The (010) surface of MgCd2C3N6 [C2/m] (10.3 Å film) was studied in HSE06@PBE, where its theoretical direct band gap equals 3.608 eV.
Within HSE06@PBE, a sheet of In4Se3S [Cm] (2 layers) is found to have a theoretical direct band gap of 1.835 eV.
Within r²SCAN, the (110) surface of BNbO4 [I41/amd] (8.7 Å film) is found to have a theoretical direct band gap of 3.215 eV.
Within GLLB-SC, vacancy-ordered double perovskite Cs₂TeI₆ is found to have a theoretical direct band gap of 2.681 eV.
the Si₂CGe (1 0 0) surface [Pmn2₁] (6.7 Å film) was studied in LDA, where its theoretical direct band gap equals 0.745 eV.
Within r2SCAN+D3(BJ), Bi₂Te₃ [R3̄m] is found to have a theoretical direct band gap of 0.464 eV. In the lab, it shows a smallest direct gap of 0.18 eV.
Within LDA, layered LiNbO₂ is found to have a theoretical direct band gap of 1.596 eV.
Within HSE06, BN [P6̄m2] is found to have a theoretical direct band gap of 5.850 eV. In experiments on BN (hexagonal layered, P63/mmc), the smallest direct gap is 6.36 eV (film, 300 K, photocurrent excitation spectroscopy).
Within LDA, the ordered Sc₀.₅In₀.₅N (112̄0) surface [P3m1] (3.5 Å film) is found to have a theoretical direct band gap of 1.793 eV.
Within HSE06, the α-cristobalite SiO₂ (1 0 0) surface (7.5 Å film) is found to have a theoretical direct band gap of 7.580 eV. Measurements on bulk SiO2 (P42/mnm) find an optical gap of 8.75 eV (single crystal, 290 K, optical absorption threshold).
Within vdW-DF, the InGa₂P₂As (0 1 0) surface [Cm] (8.0 Å film) is found to have a theoretical direct band gap of 1.459 eV.
A film with its surfaces parallel to the (110) planes of InSb (about 9 Å thick) was studied in HSE06@PBE, where its theoretical direct band gap equals 1.168 eV.
Within HSE06@PBE, the thortveitite-type Cd₂As₂O₇ (1 1 0) surface [C2/m] (10.9 Å film) is found to have a theoretical direct band gap of 3.931 eV.
Within PBE+D3(BJ), the orthorhombic CsPbBr₃ (0 1 0) surface [Pnma] (6.8 Å film) is found to have a theoretical direct band gap of 3.506 eV.
Within rSCAN, the β-PbF₂ (1 1 1) surface (10.4 Å film) is found to have a theoretical direct band gap of 4.724 eV. As measured, bulk PbF2 (cubic, Fm-3m) has a band gap of 5.0 eV.
Within HSE06, the (1 1 0) surface plane of galena (PbS) [Fm3̄m] (8.5 Å film) is found to have a theoretical direct band gap of 2.139 eV. As measured, bulk PbS (rocksalt, Fm-3m) has a smallest direct gap of 0.41 eV (300 K).
the AlBAs₂ (112̄0) surface [R3m] (7.4 Å film) was studied in HSE06, where its theoretical direct band gap equals 1.715 eV.
Within PBE, a film with its surfaces parallel to the (110) planes of KCl (about 11 Å thick, with Rb for the outermost K) is found to have a theoretical direct band gap of 4.252 eV.
A 2D sheet of SnZnSe₂ [R3m] (3 layers) was studied in PBE+D3(BJ) (remark: doubtful: the gap is so narrow that the bands may be crossed or inverted), where its theoretical direct band gap equals 0.391 eV.
Within HSE06@PBE, the matlockite-type BaFCl (1 0 0) surface (6.6 Å film) is found to have a theoretical direct band gap of 5.953 eV.
ordered Si₀.₅Ge₀.₅ [Imm2] was studied in HSE03, where its theoretical direct band gap equals 1.596 eV.
Within HSEsol, a sheet of AuI [P42/ncm] (1 layer) is found to have a theoretical direct band gap of 2.909 eV.
MgSiN2 [P3m1] was studied in HSE06@PBE, where its theoretical direct band gap equals 3.007 eV. Experimentally, MgSiN2 (Pna21) has a smallest direct gap of 6.35 eV (film, optical transmittance).
Within PBE+D3(BJ), ordered In₀.₅Ga₀.₅S [R3m] is found to have a theoretical direct band gap of 0.933 eV.